DFT-LDA run on Cu₂Se₄ZnZr in I-42m finished: calculated energy band gap = 0.8 eV
hybrid DFT (HSE06) run on SnTiGe2Te2 in P4mm, +2.4% uniaxial strain along [001], other dimensions held finished: electronic DOS in a window of about ±0.2 eV centered on the Fermi energy = 0.340 states/eV per atom, E(ε) − E(0) = 3.447 meV per atom, uniaxial stress σ (positive in tension) = 1.888 GPa
GFN1-xTB (tight binding) run on AsIn₄NP₂ in P-4m2 (remark: without LO-TO splitting) finished: ω_max(Γ) = 387 cm^-1
PET-OMat-S+D3(BJ) (machine-learned potential) run on Hf₃S₂Se₃Te in P1 finished: arithmetic mean of the Voigt and Reuss shear moduli = 25.74 GPa, VRH-averaged elastic modulus E = 61.38 GPa, highest zone-center phonon frequency of the computed cell = 302.2 cm^-1, ΔH_mix relative to Hf₃Se₅Te (R3) and Hf₃S₅Te (R3) = 0.819 meV per atom, ν_VRH = 0.192
hybrid DFT (HSE06) run on Si₆TaV₂ in C222, lattice parameters set to TaNb₂Si₆ values finished: electronic DOS in a window of about ±0.2 eV centered on the Fermi energy = 0.353 states/eV per atom
EAM (force field) run on ZrTa5 in P2/m finished: atomic volume = 19 Å³ per atom
DFT-LDA run on MoPdZr₄ in P4/mmm finished: electronic DOS in a window of about ±0.2 eV centered on the Fermi energy = 1.224 states/eV per atom
DFT (PBEsol) run on Lu₄O₁₄ScTa₂Y in C2/m finished: harmonic mean of the directional hole effective masses = 1.692 m₀, arithmetic mean of the Voigt and Reuss shear moduli = 93.54 GPa, VRH-averaged elastic modulus E = 238.6 GPa, highest zone-center phonon frequency of the computed cell = 893.6 cm^-1, ν_VRH = 0.275, polycrystalline longitudinal sound velocity = 5.903 km/s
r2SCAN+D3(BJ) run on BaLaNO in Cm finished: atomic volume = 20 Å³ per atom
PBEsol+D3 run on BrCl₂CsHg in P2₁/m finished: electron effective mass = 0.67 m₀
PBEsol+SOC run on GaIr₂Ni in P4/mmm finished: calculated energy band gap = 0.0 eV
MACE-MPA-0 (machine-learned potential) run on AlGdPdZn₂ in Imm2 finished: arithmetic mean of the Voigt and Reuss shear moduli = 18.51 GPa, VRH-averaged elastic modulus E = 51.27 GPa, ν_VRH = 0.385, polycrystalline longitudinal sound velocity = 3.646 km/s, transverse acoustic velocity v_T in polycrystalline form = 1.579 km/s, θ_D from elastic constants = 199.6 K
hybrid DFT (HSE06) run on ClF₂Na in P6₃/mmc finished: calculated energy band gap = 4.4 eV
rev-vdW-DF2 run on LiO₈ in Cm, under 3 GPa pressure finished: atomic volume = 10 Å³ per atom
DFT (PBEsol) run on SrYGa in I4/mmm finished: atomic volume = 31 Å³ per atom
PET-OMAD-S (machine-learned potential) run on InGa5Sb6 in R3, +2% biaxial strain in the (0001) plane (remark: without LO-TO splitting) finished: ω_max(Γ) = 202 cm^-1
DFT (r2SCAN) run on BiCa₂O₆Sc in R3, +1.12% [0001]/[11-20] shear strain finished: mean NN distance = 2.121 Å, min. Ca–1NN distance = 2.323 Å, largest Ca–ligand distance in the first coordination shell = 2.493 Å
OFR2 run on AgBTe₂ in I-42d finished: heat of formation = 0.1 eV atom⁻¹
DFT-LDA run on calcium indium oxide in Fd-3m, under biaxial strain of -1.2% in the (001) plane finished: calculated min. direct gap = 2.008 eV [experiment: unstrained CaIn2O4 (orthorhombic, Pnma): band gap 3.88 eV (powder, diffuse reflectance)]
DFT (PBEsol) run on CaNiCuSi in P63mc (remark: without LO-TO splitting) finished: ω_max(Γ) = 372 cm^-1
hybrid DFT (HSE06) run on Mo3Au2 in I4/mmm finished: calculated energy band gap = 0.0 eV
PET-MAD-S 1.6 (machine-learned potential) run on Cu₂Se₂SiSrTe₂ in C2 finished: heat of formation = -0.7 eV atom⁻¹
DSH run on AlGa₂LuO₆ in R-3 finished: calculated min. direct gap = 6.723 eV
DFT (PBEsol) run on CN₄Ta₂Ti₃ in P-6m2 finished: crystal density = 9.387 g cm⁻³, mean NN distance = 2.166 Å, lattice constant a = 2.921 Å, lattice parameter c = 13.73 Å, average of the 6 shortest interatomic distances from the Ti site = 2.151 Å
mBEEF run on AsCdGaSe in R3m finished: calculated min. direct gap = 0.519 eV
PET-OMAD-S (machine-learned potential) run on InScSe₂ in R-3m (remark: without LO-TO splitting) finished: ω_max(Γ) = 274 cm^-1
DFT (PBEsol) run on Ag₂AlPd₂ in I4/mmm, +1.5% [100]/[001] shear strain finished: lowest q = 0 optical phonon frequency ν_opt (minus sign if imaginary) = 85.43 cm^-1
BEEF-vdW run on AuCuMgSn in F-43m, lattice parameters set to MgNiCuSn values finished: electronic DOS in a window of about ±0.2 eV centered on the Fermi energy = 0.261 states/eV per atom, average v_F = 9.999 10⁵ m/s
MS-B86bl run on AuCaSr₂ in P4mm (remark: doubtful) finished: average v_F = 3.527 10⁵ m/s
DFT (PBEsol) run on CdHgMgTe₄Zn in Pm (remark: without LO-TO splitting) finished: ω_max(Γ) = 248 cm^-1
DFT (PBEsol) run on Ca2MgZn3 in R-3m finished: bulk resistivity × MFP, c direction = 10.85 10⁻¹⁶ Ω m²
MS-PBEl run on AsF₅KORb in Imm2 (remark: doubtful) finished: harmonic mean of the directional hole effective masses = 4.859 m₀